Calculated properties

1. hcp Cd in P6_3/mmc, pressure: 8 GPa: PBEsol a-axis lattice constant 2.896 Å, unit-cell edge length c 5.217 Å, ρ 9.850 g/cm^3, mean nearest-neighbour distance 2.896 Å, shortest Cd–neighbor distance in the first coordination shell 2.896 Å, maximum first-shell Cd–neighbour separation r_max 3.099 Å; vs experimental value: Cd (P63/mmc) at ambient pressure: a = 2.979, c = 5.617 Å (293 K); Cd (hcp, P63/mmc) at ambient pressure: density 8.65 g/cm³ (293 K)
2. FeCo2Pt in Cm, uniaxial [001] strain of +1.5%: PBE a-axis lattice constant 8.919 Å, lattice parameter b 5.258 Å, unit-cell edge length c 6.451 Å, ρ 12.15 g/cm^3, mean nearest-neighbour distance 2.556 Å, shortest Co–neighbor distance in the first coordination shell 2.528 Å
3. Ni5Ge3 in C2/c: PBEsol a-axis lattice constant 10.70 Å, lattice parameter b 6.658 Å, unit-cell edge length c 6.288 Å, ρ 8.838 g/cm^3, mean nearest-neighbour distance 2.361 Å, interaxial angle β in the conventional cell 120.9 deg
4. LiGaO2 in Pna21, -1.5% uniaxial strain along [010]: PBEsol a-axis lattice constant 5.429 Å, lattice parameter b 6.274 Å, unit-cell edge length c 5.033 Å, ρ 4.210 g/cm^3, mean nearest-neighbour distance 1.875 Å, shortest O–neighbor distance in the first coordination shell 1.849 Å; vs experimental value: LiGaO2 (orthorhombic wurtzite-like, Pna21): a = 5.402, b = 6.372, c = 5.007 Å (300 K, Pna21 setting, on the paper's own axes); unstrained LiGaO2 (orthorhombic, Pna21): density 4.175 g/cm³
5. Al8Te2Se3S3 in Cm: r2SCAN+D3(BJ) a-axis lattice constant 16.66 Å, lattice parameter b 3.763 Å, unit-cell edge length c 12.98 Å, ρ 3.300 g/cm^3, mean nearest-neighbour distance 2.422 Å, interaxial angle β in the conventional cell 95.96 deg
6. Mg3ZnO4 in Imm2: PBE a-axis lattice constant 3.514 Å, lattice parameter b 8.591 Å, unit-cell edge length c 6.071 Å, ρ 3.665 g/cm^3, mean nearest-neighbour distance 2.024 Å
7. Nb2CN in Imm2: PBE a-axis lattice constant 3.002 Å, lattice parameter b 5.726 Å, unit-cell edge length c 5.201 Å, ρ 7.869 g/cm^3, mean nearest-neighbour distance 2.230 Å
8. HfTaSi in Amm2, uniaxial [010] strain of -3%: PBE a-axis lattice constant 4.512 Å, lattice parameter b 3.420 Å, unit-cell edge length c 13.56 Å, ρ 12.30 g/cm^3, mean nearest-neighbour distance 2.763 Å, shortest Ta–neighbor distance in the first coordination shell 2.681 Å
9. TaW2Mo3N6 in P3m1, biaxially strained by +0.75% in the (11-20) plane: PBEsol a-axis lattice constant 2.962 Å, unit-cell edge length c 18.85 Å, ρ 10.77 g/cm^3, mean nearest-neighbour distance 1.980 Å, shortest Mo–neighbor distance in the first coordination shell 1.957 Å, maximum first-shell Mo–neighbour separation r_max 2.057 Å
10. DyCo3Ni4O12 in Im-3: PBE+U a-axis lattice constant 7.295 Å
11. SrRuO3 in I4/mcm: PBE a-axis lattice constant 5.554 Å, unit-cell edge length c 8.031 Å, ρ 6.346 g/cm^3, mean nearest-neighbour distance 2.113 Å, shortest Sr–neighbor distance in the first coordination shell 2.569 Å, maximum first-shell Sr–neighbour separation r_max 3.072 Å; vs experimental value: SrRuO3 (orthorhombic perovskite, Pnma): density 6518 kg/m³
12. CsGeI2Br in Pmmm, uniaxial [100] strain of -2%: PBE a-axis lattice constant 4.388 Å, lattice parameter b 5.534 Å, unit-cell edge length c 8.254 Å, ρ 4.467 g/cm^3, mean nearest-neighbour distance 3.141 Å, shortest Br–neighbor distance in the first coordination shell 2.767 Å
13. Mn4FeGaO7 in P6_3/mmc: PBE+U a-axis lattice constant 3.351 Å, unit-cell edge length c 34.28 Å
14. FeCoSi4 in R-3m, uniaxial [1-100] strain of -1.2%: PBEsol a-axis lattice constant 3.750 Å, unit-cell edge length c 18.58 Å, ρ 4.958 g/cm^3, mean nearest-neighbour distance 2.307 Å, shortest Fe–neighbor distance in the first coordination shell 2.310 Å, maximum first-shell Fe–neighbour separation r_max 2.320 Å
15. beta-Ge3N4: PBEsol a-axis lattice constant 8.051 Å, unit-cell edge length c 3.082 Å, ρ 5.258 g/cm^3, mean nearest-neighbour distance 1.836 Å, shortest Ge–neighbor distance in the first coordination shell 1.833 Å, maximum first-shell Ge–neighbour separation r_max 1.848 Å; vs experimental value: a = 8.038, c = 3.074 Å (β); Ge3N4 (rhombohedral, R-3): density 5.25 g/cm³ (pycnometry)
16. Heusler LuCu2In: PBE a-axis lattice constant 6.572 Å, ρ 9.754 g/cm^3, mean nearest-neighbour distance 2.846 Å, shortest In–neighbor distance in the first coordination shell 2.846 Å, maximum first-shell In–neighbour separation r_max 2.846 Å; vs experimental value: a = 6.509 Å (MnCu2Al type)
17. HgZnTe2 in P-4m2, biaxially strained by -1.5% in the (110) plane: PBE a-axis lattice constant 4.533 Å, unit-cell edge length c 6.359 Å, ρ 6.629 g/cm^3, mean nearest-neighbour distance 2.731 Å, shortest Hg–neighbor distance in the first coordination shell 2.850 Å, maximum first-shell Hg–neighbour separation r_max 2.850 Å
18. CdZnS2 in P3m1, uniaxial [1-100] strain of -2.4%: PBEsol a-axis lattice constant 3.873 Å, unit-cell edge length c 6.548 Å, ρ 4.642 g/cm^3, mean nearest-neighbour distance 2.363 Å, shortest Zn–neighbor distance in the first coordination shell 2.311 Å, maximum first-shell Zn–neighbour separation r_max 2.374 Å
19. ScIn2GaO6 in R3: PBE a-axis lattice constant 5.384 Å, unit-cell edge length c 14.36 Å, ρ 6.088 g/cm^3, mean nearest-neighbour distance 2.045 Å
20. Zr2TiN3 in C2/m, -0.8% uniaxial strain along [010]: PBE a-axis lattice constant 16.54 Å, lattice parameter b 3.153 Å, unit-cell edge length c 5.508 Å, ρ 6.676 g/cm^3, mean nearest-neighbour distance 2.214 Å, shortest N–neighbor distance in the first coordination shell 2.164 Å
21. Mo3ReS5Se3 in P3m1, +2% uniaxial strain along [1-100]: PBE+D3(BJ) a-axis lattice constant 3.255 Å, unit-cell edge length c 24.36 Å, ρ 6.555 g/cm^3, mean nearest-neighbour distance 2.439 Å, shortest Mo–neighbor distance in the first coordination shell 2.405 Å, maximum first-shell Mo–neighbour separation r_max 2.538 Å
22. CrNbF6 in I4/mmm, biaxially strained by +3% in the (001) plane: r²SCAN a-axis lattice constant 5.823 Å, unit-cell edge length c 8.446 Å, ρ 3.002 g/cm^3, mean nearest-neighbour distance 2.002 Å, shortest Nb–neighbor distance in the first coordination shell 1.911 Å, maximum first-shell Nb–neighbour separation r_max 2.061 Å; vs experimental value: unstrained CrNbF6 (I4/mmm): a = 5.54, c = 8.453 Å (powder diffraction)
23. Li3Cr3SiO8 in P2: PBE+U a-axis lattice constant 5.034 Å, lattice parameter b 5.791 Å, unit-cell edge length c 5.124 Å, interaxial angle β in the conventional cell 107.6 deg
24. BaSrZr2O6 in Fm-3m: LDA a-axis lattice constant 8.253 Å, ρ 5.949 g/cm^3, mean nearest-neighbour distance 2.234 Å, shortest Ba–neighbor distance in the first coordination shell 2.918 Å, maximum first-shell Ba–neighbour separation r_max 2.918 Å